Formula; Space group; System; Functional; Remark; Calculated band gap [eV]; experimental value
tetragonal GeSi3; P-4m2, No. 115; -; PBE; -; 0.36; -
tetragonal HfWO5; I4mm, No. 107; -; HSE06@PBE; -; 3.30; -
cubic Ba2ZrSnO6; Fm-3m, No. 225; -; r2SCAN; -; 4.81; BaZr0.5Sn0.5O3 (alloy, Pm-3m): band gap = 4.2 eV (UV-vis diffuse reflectance at room temperature)
hexagonal cadmium telluride; -; -; HSE06@PBE; -; 1.48; CdTe (P63mc): band gap = 1.47 eV (film, UV-Vis absorption)
tetragonal K2CdSiSe4; I-4, No. 82; -; HSE06@PBE; -; 2.79; -
rhombohedral LiBiNF; R3m, No. 160; -; PBEsol; -; 1.40; -
In3Ga; Cmmm; -; LDA; -; 0.00; -
trigonal In2Ga2SSe3; P3m1, No. 156; -1% equibiaxial strain in (0001); r2SCAN+rVV10; -; 1.15; -
orthorhombic VSbO5; Amm2, No. 38; under +6.75% shear between [001] and [010]; HSEsol; -; 1.86; -
triclinic YTaBr2Cl6; P1, No. 1; -; HSE06@PBE; -; 3.00; -
CuSn8Sb; C222; on the lattice of AuSn8Sb; LDA; -; 0.00; -
orthorhombic Pb4SSeTe2; Pmm2, No. 25; +1.6% equibiaxial strain in (001); GW (G₀W₀@PBEsol); -; 0.60; -
Y4AgHg2In; R-3m; +1.12% shear strain between [0001] and [11-20]; optB88-vdW; -; 0.00; -
tetragonal BST50; P4/mmm, No. 123; P4/mmm ordered phase, 67% dissimilar pairs; HSE03; doubtful: the cells may differ in a second way, such as a distortion that only some of them made, so their differences needn't come from the stated change; 2.91; BaSrTi2O6 (alloy, Pm-3m): band gap = 3.46 eV (film, optical absorption edge)
cubic spinel germanium(IV) nitride; -; -; r2SCAN+D3(BJ); -; 2.68; -
tetragonal Ba2ZrTiO6; P4/mmm, No. 123; under uniaxial strain of -1.6% in the [001] direction; PBE; -; 2.23; unstrained Ba2ZrTiO6 (alloy, Pm-3m): band gap = 3.3 eV (diffuse reflectance)
monoclinic CsH2SbO4; P21, No. 4; -0.75% equibiaxial strain in (001); HSE06@PBE; -; 4.50; -
TaWMoRu; F-43m; +3% biaxial strain in the (001) plane; LAK; -; 0.00; -
cubic Ni7Pd; Fm-3m, No. 225; -; LAK; -; 0.00; -
tetragonal Sr2NbRuO6; P4/mbm, No. 127; -; HSEsol; -; 0.00; -
rhombohedral CsInPb2F6; R3, No. 146; -; HSE06@PBE; -; 4.53; -
cubic In2Sn; Fm-3m, No. 225; -; HSE06; -; 0.00; -
tetragonal IrPt; P4/mmm, No. 123; -; PBE; -; 0.00; -
wurtzite cadmium selenide; -; -; HSE06; -; 1.59; band gap = 1.8 eV (hexagonal)
hexagonal Y2SeTe2; P-6m2, No. 187; in the unit cell of Y2STe2; HSEsol; -; 1.22; -
orthorhombic indium niobate; Cmmm, No. 65; in the unit cell of BiNbO4; r2SCAN; -; 2.06; -
orthorhombic Sr2CaF6; Immm, No. 71; +3.6% equibiaxial strain in (001); r2SCAN0; -; 9.98; -
Rb3NaMg4F12; Im-3m; +2.25% biaxial strain in the (111) plane; PBE; -; 6.42; -
tetragonal zirconium titanate; I-4m2, No. 119; -; HSE06; -; 3.69; ZrTiO4 (alloy, Pbcn): band gap = 3.65 eV (diffuse reflectance at room temperature)
cubic boron arsenide; -; -; GW (G₀W₀@PBE); -; 1.87; band gap = 1.82 eV (cubic (zinc blende), single crystal, 300 K, UV-visible absorption)
trigonal GaAlN2; P3m1, No. 156; -; HSE06@PBE; -; 3.94; -
GeS; Pnma; on the lattice of SnS; rev-vdW-DF2; -; 1.40; unstrained GeS (orthorhombic, Pnma): band gap = 1.65 eV (direct)